First-principles data

With LDA+U, we obtain for LiFeF$_{4}$ in Cmmm (remark: doubtful) a directionally averaged hole effective mass (harmonic mean) of 1.814 m_e.
With r²SCAN+rVV10, we obtain for Pb$_{2}$CdSn$_{2}$S$_{5}$ in R$\bar{3}$m (biaxial ε$_{∥}$ = -1.5%, (0001) plane) a volume of 24 Å3/atom.
With LDA, we obtain for HgZn$_{3}$SeTe$_{3}$ in Pmm2 ([100], [010] shear strain component = +2.25%) a total energy per atom referenced to zero strain of 0.641 meV atom⁻¹ and a τ$_{shear}$ of 0.333 GPa.
Calculations on ScAlCO in R$\bar{3}$m with PBEsol yield a volume of 11 Å3/atom. Experiment gives it a volume of 11.55 Å³/atom (293 K, diffraction).
Calculations on Zr$_{6}$Zn$_{2}$AlIn$_{3}$ in I4mm with PBEsol yield a formation energy of -0.4 eV per atom.
Calculations on NbCo$_{5}$ in Cmmm with SCAN+rVV10 yield a magnetic moment per atom of 1.1 μB per atom.
Calculations on In5Al2P4As3 in R3m (+2.4% biaxial strain in the (0001) plane, other dimensions held) with HSE06 yield a calculated smallest valence-to-conduction band gap at the same k-point of 1.070 eV, a total energy per atom referenced to zero strain of 14.44 meV atom⁻¹ and a mean in-plane normal stress in the tension-positive convention of 3.622 GPa.
With PBEsol+D3, we obtain for Mg$_{2}$ZnSTe$_{2}$ in Imm2 an incompressibility of 53 GPa.